Computed values

Calculations on aluminium arsenide with HSE06@PBE yield a calculated bandgap of 2.13 eV. When it is measured, the band gap is 2.16 eV (cubic, indirect). With PBE+rVV10L, we obtain for FeIr3Ni3Ge (P4mm) (remark: not the ground state; doubtful: it includes the strain energy of another functional's geometry) an enthalpy of formation of -0.08 eV atom⁻¹. Calculations on HgMg$_{2}$S$_{2}$Se (Imm2) with PW91 yield a calculated bandgap of 1.32 eV. Calculations on Sc$_{2}$InAlN$_{4}$ (R$\bar{3}$m) (+1% [0001] uniaxial strain) with GGA-PBEsol yield a cell parameter a of 3.139 Å, a unit-cell edge length c of 30.67 Å, a mass density of 5.478 g cm⁻³, a nearest-neighbor distance averaged over all atoms of 2.194 Å, a minimum first-shell distance around Sc of 2.212 Å and a maximum first-shell Sc–neighbour separation r$_{max}$ of 2.235 Å. With PET-OMAD-S (machine-learned potential), we obtain for CdZnO2 (P3m1) a mean atomic volume of 13.8 Å^3/atom. Calculations on Cu$_{5}$CoSn$_{2}$ (Pmm2) (at a pressure of 5 GPa) with r²SCAN yield a calculated bandgap of 0.00 eV. Calculations on scandium orthoaluminate (R32) (-2.4% [0001] uniaxial strain) with GGA-PBE (remark: doubtful) yield an electron band mass of 1.24 mₑ. With GGA-PBE, we obtain for cubic potassium silicofluoride (Fm$\bar{3}$m) (+0.8% [001] uniaxial strain) (remark: without LO-TO splitting) a highest Γ-point phonon frequency of 698 cm-1. When unstrained K2SiF6 (cubic, Fm-3m) is measured, the highest zone-centre phonon is 722 cm⁻¹ (powder, infrared and INS). With GGA-PBEsol, we obtain for TaSi$_{5}$C$_{6}$ (P3m1) an enthalpy of formation of -0.13 eV atom⁻¹. Calculations on thallium lead triiodide (Pm$\bar{3}$m) with MACE-MPA-0+D3(BJ) (machine-learned potential) yield an enthalpy of formation of -0.81 eV atom⁻¹. Calculations on Au4NF (P-43m) with WC yield a calculated bandgap of 0.00 eV. Calculations on low cristobalite (silicon dioxide) (+3.6% isotropic strain within the (001) plane) with GGA-PBE yield a calculated direct band gap of 5.434 eV. Measurements on unstrained SiO2 (P42/mnm) find an optical gap of 8.75 eV (single crystal, 290 K, optical absorption threshold). With HSE06@PBE, we obtain for Ga$_{3}$Al$_{3}$P$_{4}$As$_{2}$ (Pmm2) (+2% [010] uniaxial strain) a calculated direct band gap of 1.979 eV. Calculations on CsGeI$_{2}$Br (Pmmm) (-2% [100] uniaxial strain) with GGA-PBEsol yield a mean atomic volume of 37.0 Å^3/atom. Calculations on zinc-blende boron nitride (-2.4% biaxial (001) strain at constant perpendicular cell length) with r²SCAN yield an E(ε) − E(0) of 22.84 meV per atom and a ⟨σ$_{∥}$⟩ (tension positive) of -26.49 GPa. Calculations on CoCu$_{3}$Al$_{3}$ (Imm2) with GGA-PBE (remark: doubtful: it includes the strain energy of another functional's geometry) yield an enthalpy of formation of -0.19 eV atom⁻¹. With GGA-PBEsol, we obtain for BaCu$_{2}$S$_{3}$ (Cmcm) (with the lattice vectors of BaFe$_{2}$S$_{3}$) an average DOS within approximately ±0.4 eV of the Fermi level of 0.683 states/eV per atom. With GGA-PBE, we obtain for Zn$_{3}$S$_{2}$Se (P3m1) (+2.4% biaxial (11$\bar{2}$0) strain at constant perpendicular cell length) a directional harmonic mean hole mass ⟨1/m$_{h}$*⟩⁻¹ of 0.319 mₑ, an E(ε) − E(0) of 10.59 meV per atom and a ⟨σ$_{∥}$⟩ (tension positive) of 3.339 GPa. Calculations on KInP$_{2}$S$_{7}$ (C2) with MACE-MPA-0 (machine-learned potential) yield an enthalpy of formation of -0.52 eV atom⁻¹. With MACE-MPA-0 (machine-learned potential), we obtain for trizinc diantimonide (Pn$\bar{3}$m) (at a pressure of 1.5 GPa) a mean atomic volume of 25.5 Å^3/atom. Calculations on Na$_{4}$Tl$_{2}$Cr$_{2}$O$_{7}$ (P2/c) with PBE+U yield a mean atomic volume of 16.9 Å^3/atom. With GGA-PBEsol, we obtain for BaTaO$_{3}$ (Pm$\bar{3}$m) (-2% isotropic strain within the (001) plane) a mean atomic volume of 13.2 Å^3/atom. Calculations on PbGeC$_{2}$ (P$\bar{4}$m2) (-2% [110] uniaxial strain) with GGA-PBEsol yield a lowest zone-center optical phonon frequency (negative if imaginary) of 133.3 cm-1. With PET-MAD-S 1.6 (machine-learned potential), we obtain for a sheet of tin(IV) sulfide a lowest zone-center optical phonon frequency (negative if imaginary) of 190.7 cm-1. With GGA-PBEsol, we obtain for Li$_{4}$CoZnIn$_{2}$ (R3m) (+1.6% biaxial (10$\bar{1}$0) strain at constant perpendicular cell length) a nearest-neighbor distance averaged over all atoms of 2.661 Å, a minimum first-shell distance around In of 2.623 Å and a maximum first-shell In–neighbour separation r$_{max}$ of 3.255 Å. Calculations on TiNbCN (Cm) with GGA-PBE yield an average DOS within approximately ±0.4 eV of the Fermi level of 0.342 states/eV per atom. With GGA-PBEsol, we obtain for TaWCO (P3m1) an average DOS within approximately ±0.2 eV of the Fermi level of 0.773 states/eV per atom and a ⟨v$_{F}$⟩ of 2.115 10⁵ m/s. With GGA-PBE, we obtain for ScGa$_{2}$AlN$_{4}$ (P3m1) (+3.6% isotropic strain within the (0001) plane) an E(ε) − E(0) of 29.42 meV per atom and a ⟨σ$_{∥}$⟩ (tension positive) of 10.18 GPa. Calculations on Mg$_{4}$CdO$_{5}$ (R$\bar{3}$m) with MACE-MPA-0 (machine-learned potential) yield a G$_{VRH}$ of 87.78 GPa, a Young's modulus E in the Hill approximation of 219.2 GPa, an elastic tensor component C$_{11}$ of 272.8 GPa, an elastic tensor component C$_{12}$ of 83.34 GPa, an elastic tensor component C$_{13}$ of 75.52 GPa and an elastic tensor component C$_{33}$ of 293.7 GPa. With DFT-LDA, we obtain for Bh-ordered CoPt (at a pressure of 8 GPa) an average DOS within approximately ±0.2 eV of the Fermi level of 0.967 states/eV per atom, a ⟨v$_{F}$⟩ of 3.764 10⁵ m/s, a spin polarisation of the electronic states near the Fermi level of -61.22 % and a largest single-site spin moment (m$_{max}$) of 1.809 Bohr magnetons. In experiments on CoPt (CuAuI type, P4/mmm) at ambient pressure, the ordered moment is 1.6 μB (for Co, ordered). With r²SCAN, we obtain for PtHgIn (P3m1) (P3m1 order with 67% unlike pairs) an enthalpy of formation of -0.28 eV atom⁻¹. With GGA-PBEsol, we obtain for ScBi$_{2}$FeO$_{6}$ (R3) (remark: not the ground state; doubtful) a directional harmonic mean hole mass ⟨1/m$_{h}$*⟩⁻¹ of 3.062 mₑ.